Task: estimate the r2SCAN result for the (100) surface of Pt3Ir [No. 129] (6.9 Å thick film).
Answer: workfunction 5.0 eV

Q: What does PET-OMat-S (machine-learned potential) give for Al2NiRu4Ge3 [No. 8]?
A: The polycrystalline transverse sound velocity is 2.778 km s⁻¹ and the elastic-constant Debye temperature TD is 389.8 K.

Task: estimate the WC result for the (11-20) surface of Cu2Ni2Ru [No. 166] (6.4 Å thick film).
Answer: magnetic moment per atom 0.2 μB per atom

Q: What does OFR2 give for a neutral B vacancy in NpB2 [P6/mmm] (24-atom cell)?
A: The DOS near EF (about ±0.4 eV) is 0.931 states/eV per atom, the total spin moment per cell is 0.001 Bohr magnetons and the largest single-site spin moment (m_max) is 2.005 Bohr magnetons.

Q: What does mBEEF give for the (100) surface of Ru2Co3 [C2/m] (7.2 Å film)?
A: The workfunction is 4.7 eV.

Q: What does r2SCAN give for a neutral N vacancy (site 2 of 7) in InGa3Al3N7 [R3m] (42-atom cell)?
A: The mean outward relaxation of the nearest neighbours around the defect is -0.080 Å and the maximum atomic displacement in the host lattice is 0.229 Å.

Task: estimate the PBEsol result for Li2RbAsCl6 [No. 148].
Answer: electron band mass 1.04 m_e

Task: estimate the r2SCANh result for Sc4MgCaO8 [No. 160].
Answer: calculated largest gap near EF 5.327 eV and calculated HOMO-LUMO gap 5.327 eV

Task: estimate the PET-OMat-S+D3(BJ) (machine-learned potential) result for Zn substituting for Al (site 2 of 2) in Ga3Al2P2As3 [Cm] (1 in 6).
Answer: energy of substitution 0.9 eV

Q: What does HSEsol give for AlAu4Mg2Sr [No. 166]?
A: The DOS near EF (about ±0.2 eV) is 0.350 states/eV per atom.

Task: estimate the PBEsol result for a neutral Zr vacancy (15-fold site) in Zr3MgN [No. 63] (supercell of 30 atoms).
Answer: DOS near EF (about ±0.4 eV) 0.720 states/eV per atom

Task: estimate the r2SCAN result for W4Bi2AgNaO16 [No. 8] (remark: doubtful: two programs disagree under PBEsol).
Answer: hole eff. mass (directional harmonic avg.) 3.382 m_e

In the lab, HgS (F-43m) shows a = 5.86 Å (zinc blende).
Q: What does r2SCAN give for zinc-blende mercury(II) sulfide?
A: The cell parameter a is 5.930 Å.

Q: What does r2SCAN give for a neutral Hf interstitial in Hf3GeN2 [P63/mmc] (48-atom cell)?
A: The maximum atomic displacement in the host lattice is 1.974 Å.

Q: What does HSE06 give for HgZnSe2 [Pna21]?
A: The calculated smallest valence-to-conduction band gap at the same k-point is 1.010 eV.

Task: estimate the r2SCAN+rVV10 result for Ni2RhV [No. 123].
Answer: DOS near EF (about ±0.4 eV) 0.985 states/eV per atom

Task: estimate the r2SCAN+D3(BJ)-ATM result for the (100) surface of Ga2BaGe2 [No. 139] (8.9 Å thick film).
Answer: γ_surf 0.6 J/m²

Experimentally, bulk HgRbSbSe3 (P21/c) has an optical gap of 1.7 eV (roughly, at an unstated temperature, by diffuse reflectance).
Task: estimate the PBEsol result for the (001) surface of HgRbSbSe3 [No. 14] (12.6 Å thick film).
Answer: calculated electronic band gap 1.2 eV

Task: estimate the PBEsol+DMFT result for NiCo4Si5 [No. 83].
Answer: largest paramagnetic-state d-shell local moment at long times 0.212 Bohr magnetons and maximum equal-time d-shell moment 1.307 Bohr magnetons

Q: What does SOGGA give for a (100) slab of CuHfSi2 (~7 Å thick)?
A: The DOS near EF (about ±0.2 eV) is 0.577 states/eV per atom.

Q: What does HSE12s give for the (001) surface of NbTa10 [No. 12] (21.3 Å thick film) (remark: doubtful: it includes the strain energy of another functional's geometry)?
A: The γ_surf is 2.9 J/m².

Task: estimate the HSE06 result for InAgAuPd [No. 119].
Answer: C33 137.0 GPa, C44 53.02 GPa and νH 0.404

Q: What does r2SCAN give for LuB12 (lutetium dodecaboride) [No. 225]?
A: The average volume per atom is 8 Å³/atom.

Q: What does r2SCAN give for NiRh2MgN [No. 123]?
A: The cell parameter a is 4.076 Å and the unit cell dimension c is 3.711 Å.

Q: What does HSE06 give for Ga4Cu3ZnEu2 [No. 8]?
A: The magnetic moment per atom is 1.4 μB per atom.

Task: estimate the AM05 result for Hf2Ti2SSe7 [P3m1] (remark: doubtful: the average over energy may be far from the value at the Fermi level itself, and can even change the other way).
Answer: DOS near EF (about ±0.4 eV) 0.283 states/eV per atom

Task: estimate the HSE06 result for Al at the Ge position in Sc2GeTe4 [No. 12] (on 1 of 5 sublattice sites).
Answer: calculated largest gap near EF 0.944 eV and calculated HOMO-LUMO gap 0.000 eV

Task: estimate the r2SCAN result for the (11-20) surface of MoZnF6 [No. 148] (7.8 Å thick film).
Answer: largest single-site spin moment (m_max) 1.664 Bohr magnetons

Q: What does r2SCAN+rVV10 give for alpha-titanous chloride?
A: The largest single-site spin moment (m_max) is 0.891 Bohr magnetons.

Task: estimate the r2SCAN result for a neutral Nb-on-Hf antisite (site 5 of 5) in TiHf5NbC7 [Cm] (42-atom cell).
Answer: DOS near EF (about ±0.4 eV) 0.189 states/eV per atom

Q: What does PBEsol give for the (010) surface of NiZrGe [No. 62] (5.8 Å thick film)?
A: The DOS near EF (about ±0.2 eV) is 1.050 states/eV per atom.

Task: estimate the PBEsol result for Re at the Li position in Li2O (dilithium oxide) [No. 225] (on 1 of 32 sublattice sites) (remark: doubtful).
Answer: largest single-site spin moment (m_max) 1.742 Bohr magnetons